With DFT (r2SCAN), we obtain for LiNbO3-type magnesium metasilicate (at 1.5 GPa) a volume of 8 Å³ per atom. As measured, MgSiO3 (Pbca) at ambient pressure has a volume of 10.43 Å³/atom (diffraction). With MS2, we obtain for full-Heusler AlFe₂Ta (Fm-3m) (+2.4% biaxial strain in the (110) plane) a volume of 13 Å³ per atom.